Ir3Co (space group No. 187) / PBEsol+SOC / net moment: 0.5 μB/atom
TiCr2Te5S (space group No. 8) / hybrid DFT (HSE06) / largest spin moment on one atom: 3.296 μB
LaYAgZn(110) slab (space group No. 99), thickness t = 10.2 Å / DFT (r2SCAN) / theoretical band gap: 0.0 eV
ZrNi2Al5(100) slab (space group No. 139), thickness t = 4.0 Å / r2SCAN+SOC / density of states within about 0.2 eV of the Fermi level: 0.792 states/eV per atom
BaMoSbO6 (space group No. 149) / PET-OMAD-S (machine-learned potential) / shear modulus (Hill average): 27.83 GPa / Young's modulus (Hill average): 74.42 GPa / elastic constant C11: 161.6 GPa / elastic constant C12: 100.8 GPa / elastic constant C13: 40.84 GPa / elastic constant C33: 78.28 GPa
Ti5TaN6 (space group C2/m) / vdW-DF-cx / density of states within about 0.4 eV of the Fermi level: 0.430 states/eV per atom
Y3GaS6 (space group No. 36) / DFT (r2SCAN) (remark: doubtful) / hole mass (harmonic mean over directions): 0.628 m_e
Y3Co(001) slab (space group No. 62), thickness t = 12.3 Å / DFT-PBEsol / surface energy: 1.2 J/m2
UCo2Ge2 (space group I4/mmm) / DFT-PBEsol (remark: doubtful) / lattice constant a: 3.967 Å / lattice constant c: 9.613 Å; vs observed: a = 4.008, c = 9.842 Å (diffraction)
Y4Cu2ZnGa (space group R-3m), neutral Y vacancy (next to 4 Cu, 3 Ga and 1 Zn), 32-atom cell / hybrid DFT (HSE06) / density of states within about 0.4 eV of the Fermi level: 0.578 states/eV per atom
YLu3Cu4C4 (space group No. 121) / PET-OMat-S (machine-learned potential) / shear modulus (Hill average): 60.22 GPa / Young's modulus (Hill average): 155.1 GPa / highest zone-centre vibration of the computed cell: 838.7 cm⁻¹ / energy of mixing from YCuC and LuCuC in the P42/mmc structure: 0.534 meV/atom / Poisson's ratio (Hill average): 0.288 / longitudinal speed of sound in a polycrystal: 4.931 km/s
dicesium uranium hexabromide (Cs2UBr6) (space group No. 225) / DFT (r2SCAN) / largest spin moment on one atom: 2.136 μB
BaTiAs2O8 (space group C2/m), Ge substituting for As, 1 in 8 / DFT-PBEsol (remark: doubtful: two programs disagree under PBEsol) / substitution energy: 1.2 eV
hexagonal YGaO3 (space group P63cm) / HSE12 / theoretical widest gap near the Fermi level: 5.290 eV / theoretical gap between filled and empty levels: 5.290 eV
Hf2TaSnS8 (space group P3m1), La substituting for Hf (site 2 of 2), 1 in 8 / r2SCAN+D3(BJ) / substitution energy: 1.9 eV
CsHS (space group I4/m), (101) surface, 6.0 Å film / rMS-RPBEl / ionization energy: 4.4 eV
Pd3Te, (110) surface slab, around 14 Å in thickness / hybrid DFT (HSE06) / theoretical band gap: 0.0 eV
Sc2GaAl5N8 (space group No. 8), neutral Al vacancy (VAl) (site 2 of 4), 64 atoms per supercell / r2SCAN+D3(BJ) / theoretical widest gap near the Fermi level: 2.377 eV / theoretical gap between filled and empty levels: 0.919 eV
Fr2AgAuCl6 (space group I4/mmm), neutral Ag interstitial, 30-atom cell, from the pure elements / hybrid DFT (HSE06) (remark: doubtful: it includes the strain energy of another functional's geometry) / defect formation energy: 0.8 eV
Ti5Se4 (space group No. 87), substitutional Fe on the Ti site (FeTi) (12-fold site), sublattice concentration 1/15 / PBEsol+DMFT / largest lasting moment of a d shell in the paramagnet: 2.155 μB / largest instantaneous moment of a d shell: 2.443 μB
TiMn2Pt (space group No. 123), neutral Pt vacancy (VPt), 32 atoms per supercell / DFT (r2SCAN) / density of states within about 0.4 eV of the Fermi level: 0.863 states/eV per atom / spin polarisation near the Fermi level: 7.42 % / net spin moment of the cell: 1.589 μB / largest spin moment on one atom: 3.889 μB
Sn5Ge2Si3 (space group No. 44), neutral Sn-on-Ge antisite (SnGe) (site 2 of 2), 30-atom supercell, elemental reference states / DFT-PBEsol / defect formation energy: 0.0 eV
SrNi4SbAs2 (space group No. 123), neutral interstitial H (H_i), 32-atom supercell, elemental reference states / DFT-PBEsol / defect formation energy: 0.1 eV
Fe2Al (space group No. 164) / MEAM (force field) / lowest optical phonon at the zone centre (negative if imaginary): 130.5 cm⁻¹